Computed values

ordered CdS0.5Se0.5 (P-4m2, #115)
functional: AM05
elastic constant C33: 67.38 GPa
elastic constant C44: 24.87 GPa
polycrystalline Poisson's ratio ν (Hill average): 0.354
vL (polycrystal): 3.851 km s⁻¹
transverse sound velocity vt of the polycrystalline aggregate: 1.830 km s⁻¹
Debye temperature derived from elastic moduli: 204.9 K

BaSrZr2O6 (Amm2, #38)
functional: PBEsol
calculated bandgap: 3.24 eV

Ga4Te2SeS (P3m1)
functional: SevenNet-0+D3(BJ) (machine-learned potential)
bulk modulus B: 26 GPa

titanium trisulfide (P21/m, #11), -0.75% biaxial strain in the (001) plane
functional: GFN1-xTB (tight binding)
V/N: 16.0 Å3/atom
measured: unstrained TiS3 (P21/m): volume 18.12 Å³/atom (293 K, diffraction)

alpha-lithium metaaluminate, -1% biaxial strain in the (0001) plane
functional: PBE
E_strained − E_unstrained: 2.751 meV per atom
mean in-plane normal stress in the tension-positive convention: -4.966 GPa

Hf2ZrSe6 (P-3m1, #164), -0.8% biaxial strain in the (0001) plane
functional: PBE+D3(BJ)
remark: without LO-TO splitting
maximum zone-center phonon frequency (no LO-TO splitting): 266 cm⁻¹

double perovskite Cs2AgSbCl6 (Fm-3m)
functional: PBE
a: 10.85 angstrom
ρ: 3.687 g cm⁻³
average distance from each atom to its closest neighbor: 2.916 angstrom
shortest Sb nearest-neighbour distance: 2.678 angstrom
longest Sb bond length in the first coordination shell: 2.678 angstrom
measured: a = 10.701 Å (powder X-ray diffraction)

SrBVO5 (P3121, #152)
functional: r2SCAN
largest local magnetic moment (spin contribution): 0.000 Bohr magnetons

ordered GeS0.5Se0.5 (R-3m, #166)
functional: PET-MAD-S 1.6 (machine-learned potential)
remark: without LO-TO splitting
maximum zone-center phonon frequency (no LO-TO splitting): 241 cm⁻¹

cesium thallium trichloride (Fm-3m, #225), -1% biaxial strain in the (001) plane
functional: SevenNet-l3i5 (machine-learned potential)
E_strained − E_unstrained: 0.917 meV per atom
mean in-plane normal stress in the tension-positive convention: -0.414 GPa

AuAg9InBi (Pm)
functional: vdW-DF-cx
DOS within ~0.4 eV of EF: 0.275 states/eV per atom

Cu3CSe (Amm2)
functional: WC
DOS within ~0.2 eV of EF: 0.492 states/eV per atom

sinoite (disilicon dinitride oxide), +2.4% biaxial strain in the (001) plane, other dimensions held
functional: PBEsol
calculated bandgap: 4.55 eV

Ti2SnO6 (C2), on the lattice of SnGe2O6
functional: PBEsol
calculated bandgap: 3.56 eV

In2ScAlO6 (R-3)
functional: SevenNet-l3i5 (machine-learned potential)
formation enthalpy: -2.32 eV atom⁻¹

ordered TaSi0.75Ge0.25 (Pmmm, #47)
functional: rev-vdW-DF2
formation enthalpy: -0.16 eV atom⁻¹

ordered Hf0.25Ti0.75Si2 (Amm2, #38), -1% biaxial strain in the (100) plane
functional: PET-OMat-S (machine-learned potential)
V/N: 14.7 Å3/atom

BAl2N3 (Immm)
functional: PBE
ρ: 3.928 g cm⁻³
average distance from each atom to its closest neighbor: 1.874 angstrom
a: 2.722 angstrom
cell parameter along the b axis: 4.037 angstrom
c-axis length: 8.217 angstrom
average nearest-neighbor distance at the 6-coordinate B site: 1.899 angstrom

cubic perovskite CsCaBr3 (Pm-3m)
functional: PBEsol
remark: doubtful
hole effective mass (harmonic mean over directions): 1.281 m0

t-hafnium dioxide, -0.75% biaxial strain in the (001) plane
functional: PBE
calculated bandgap: 4.69 eV
measured: unstrained HfO2 (amorphous): band gap 5.7 eV (electron energy loss spectroscopy)

cubic perovskite cesium strontium fluoride
functional: RPBE+D3
remark: doubtful
hole effective mass (harmonic mean over directions): 1.632 m0

B2NP (P-6m2, #187)
functional: rVV10
lowest optical-branch frequency at the BZ center (negative for an imaginary mode): -178.0 cm⁻¹

TiNbGe2 (R-3m, #166)
functional: WC
DOS within ~0.2 eV of EF: 0.631 states/eV per atom
Fermi velocity averaged over the Fermi surface: 3.454 10⁵ m/s

CaPd2Ge2 (I4/mmm, #139)
functional: r2SCAN
remark: doubtful: it includes the strain energy of another functional's geometry
formation enthalpy: -0.73 eV atom⁻¹

L12 PdFe3
functional: PET-OMat-S (machine-learned potential)
V/N: 12.9 Å3/atom
measured: volume 13.91 Å³/atom (diffraction)

VSn2S6 (P-3m1, #164), at 3 GPa
functional: r2SCAN+rVV10
DOS within ~0.2 eV of EF: 0.280 states/eV per atom
spin polarization near the Fermi level: 85.84 %
largest local magnetic moment (spin contribution): 1.399 Bohr magnetons

NaCl-type sodium bromide, +2% uniaxial strain along [001]
functional: PBE
lowest optical-branch frequency at the BZ center (negative for an imaginary mode): 101.9 cm⁻¹
orientationally averaged electronic relative permittivity εr,∞: 2.821
zero-frequency electronic refractive index (directional average): 1.679
optical birefringence (extraordinary minus ordinary): 0.000
measured: unstrained NaBr (Fm-3m): electronic permittivity 2.6 (table mostly at 300 K), refractive index 1.6412 (at 589.3 nm)

CuPtNiGa (F-43m, #216)
functional: PBE
DOS within ~0.2 eV of EF: 0.542 states/eV per atom
Fermi velocity averaged over the Fermi surface: 5.326 10⁵ m/s

SnWSe4 (P2/m, #10)
functional: LDA
remark: doubtful: it includes the strain energy of another functional's geometry
formation enthalpy: -0.27 eV atom⁻¹

HfSnSe4 (Cmmm, #65)
functional: r2SCAN
DOS within ~0.2 eV of EF: 0.133 states/eV per atom

TiNbS4 (I41/a, #88)
functional: PBEsol
relative total energy (R-3m phase taken as zero): -10.07 meV per atom

ordered Sn0.25Si0.25Ge0.5 (P31m, #157), +1.5% biaxial strain in the (0001) plane
functional: PBEsol
V/N: 25.4 Å3/atom